Simulation summary

Calculations on YPdAs [P-6m2] with r2SCAN yield a ρ(300 K) of 39.7 micro-ohm cm. With r2SCAN, we obtain for cubic V-Pt-Al compound VPtAl [F$\bar{4}$3m] a V/N of 16.7 A^3/atom. Calculations on rhombohedral sodium barium phosphide Na$_4$BaP$_2$ [R$\bar{3}$m] with PBEsol yield a Θ$_D$ (elastic) of 296.3 K. With PBEsol, we obtain for rhombohedral perovskite PrNiO$_3$ a ΔE$_f$ of -2.26 eV atom⁻¹. Calculations on PbZn3SSe3 [Pmm2] (on the lattice of PbCd3SSe3) with PBEsol yield a calculated E$_{gap}$ of 0.65 eV. Calculations on C40 CrSi2 [P6222] (-1.5% biaxial strain in the (0001) plane) with PBEsol (remark: without LO-TO splitting) yield an ω$_{max}$(Γ) of 495 cm⁻¹. Experimentally, CrSi2 (P6222) has a highest zone-centre phonon of 456 cm⁻¹ (the highest Raman-active mode, at 295 K, by Raman spectroscopy, on a single crystal). With PBEsol, we obtain for cubic Sc-Zr-W compound ScZrW$_4$ [F$\bar{4}$3m] (under biaxial strain of -0.75% in the (111) plane) a mean density of states in a window of roughly ±0.2 eV centred on E$_F$ of 0.654 states/eV per atom, an energy relative to the unstrained structure of 2.268 meV per atom and a mean in-plane stress (negative in compression) of -2.746 GPa. With PBEsol, we obtain for rhombohedral ordered Mg$_{0.5}$Cd$_{0.5}$O [R$\bar{3}$m] (under biaxial strain of +2.4% in the (0001) plane) (remark: without LO-TO splitting) an ω$_{max}$(Γ) of 472 cm⁻¹. Calculations on Mg2CdZn2Se5 [R3m] (+1.5% biaxial strain in the (0001) plane, other dimensions held) with PBEsol+D3(BJ) yield a calculated E$_{gap}$ of 1.23 eV. With PBEsol, we obtain for tetragonal Sc-Sn compound Sc$_2$Sn [I4/mmm] a mean density of states in a window of roughly ±0.2 eV centred on E$_F$ of 1.695 states/eV per atom and a mean Fermi speed of 2.210 10⁵ m/s. With PET-MAD-S 1.6 (machine-learned potential), we obtain for tetragonal Al-W compound AlW$_4$ [I4/m] a ΔE$_f$ of 0.00 eV atom⁻¹. With PET-OMAD-S (machine-learned potential), we obtain for rhombohedral ordered AlAs$_{0.2}$Sb$_{0.8}$ [R3m] a lowest ω$_{opt}$(Γ) (< 0 if imaginary) of 38.49 cm⁻¹, a lattice thermal conductivity (κ$_{xx}$ + κ$_{yy}$ + κ$_{zz}$)/3 at 300 K of 25.27 W/m-K, an in-plane (⊥ c) lattice thermal conductivity at 300 K of 27.38 W/m-K and a lattice thermal conductivity (κ$_{xx}$ + κ$_{yy}$ + κ$_{zz}$)/3 at 300 K with one isotope per element of 25.63 W/m-K. Calculations on trigonal AcScSeO$_6$ [P312] with optB88-vdW yield a reciprocal of the direction-averaged inverse hole effective mass of 1.506 mₑ. Calculations on La4Zn4AsP3 [Imm2] with PBEsol yield a mean density of states in a window of roughly ±0.4 eV centred on E$_F$ of 0.376 states/eV per atom, a G$_{VRH}$ of 56.32 GPa, a Young's modulus (Voigt–Reuss–Hill average) of 139.3 GPa, a max. Γ phonon freq. (computed cell) of 347.6 cm⁻¹, a ΔE$_{mix}$ vs. P63/mmc LaZnAs and P63/mmc LaZnP of 3.536 meV per atom and a ν (Hill average) of 0.237. Calculations on tetragonal Fe-Co-Mn compound Fe$_3$CoMn$_2$ [P4/mmm] (10 GPa) with LDA yield a net magnetic moment μ of 0.00 μB/atom. Calculations on cubic nickel disilicide [Fm$\bar{3}$m] (under biaxial strain of +0.75% in the (110) plane) with MACE-MPA-0 (machine-learned potential) (remark: without LO-TO splitting) yield an ω$_{max}$(Γ) of 273 cm⁻¹. Calculations on monoclinic GaAl$_6$Sb$_3$As$_4$ [C2/m] with r2SCAN yield a ΔE$_f$ of -0.10 eV atom⁻¹. With r2SCAN, we obtain for GaAl2N3 [I-4m2] (-4.5% uniaxial strain along [001]) a V/N of 10.6 A^3/atom. Calculations on tetragonal thallium cadmium chloride Tl$_3$Cd$_2$Cl$_7$ [I4/mmm] with vdW-DF2 (remark: doubtful) yield a reciprocal of the direction-averaged inverse hole effective mass of 1.613 mₑ. With HSE06, we obtain for tetragonal copper tungsten arsenide Cu$_3$WAs$_2$ [P$\bar{4}$m2] (at the lattice parameters of CrCu$_3$As$_2$) a lowest ω$_{opt}$(Γ) (< 0 if imaginary) of 66.20 cm⁻¹. Calculations on BaCaAg4S4 [C2/m] with LDA (VWN) yield an electron effective mass m* of 0.13 mₑ. With r2SCAN, we obtain for tetragonal germanium disulfide [I$\bar{4}$2d] (6 GPa) (remark: without LO-TO splitting) an ω$_{max}$(Γ) of 424 cm⁻¹. With r2SCAN, we obtain for trigonal In$_5$AlAs$_2$Sb$_4$ [P3m1] (under biaxial strain of -2% in the (0001) plane) (remark: without LO-TO splitting) an ω$_{max}$(Γ) of 346 cm⁻¹. Calculations on monoclinic sodium silver fluoride NaAgF$_2$ [P2$_1$/m] with r2SCAN yield an ε(0) of 8.9. With r2SCAN, we obtain for CsPb2F5 [I4/mmm] (-1.6% uniaxial strain along [100]) an ε(0) of 18.3. With r2SCAN, we obtain for rhombohedral In$_7$P$_2$As$_2$Sb$_3$ [R3m] a ΔE$_f$ of -0.28 eV atom⁻¹. With r2SCAN, we obtain for orthorhombic Au-In compound Au$_3$In [Pmmn] (-3% [001] uniaxial strain, lateral dimensions fixed) a ⟨d$_{NN}$⟩ of 2.895 Å, a shortest center-to-vertex distance in the Au coordination polyhedron of 2.893 Å and a maximum first-shell Au–neighbour separation r$_{max}$ of 3.022 Å. With HSE06, we obtain for Ta2C [P-31m] a ΔE$_f$ of -0.72 eV atom⁻¹. When Ta2C (P-3m1) is measured, the formation enthalpy is -210 kJ/mol (298.15 K). Calculations on blue gold (AuIn$_2$) with PBEsol+D3 (remark: without LO-TO splitting) yield an ω$_{max}$(Γ) of 130 cm⁻¹. With WC, we obtain for MgAu2Sn [P4/mmm] a mean density of states in a window of roughly ±0.2 eV centred on E$_F$ of 0.323 states/eV per atom. With LAK, we obtain for Hf3SiO8 [Immm] (remark: doubtful: it includes the strain energy of another functional's geometry) a ΔE$_f$ of -3.54 eV atom⁻¹. Calculations on monoclinic rubidium sodium magnesium oxide RbNaMgO$_2$ [C2/c] with r2SCAN yield a V/N of 15.8 A^3/atom.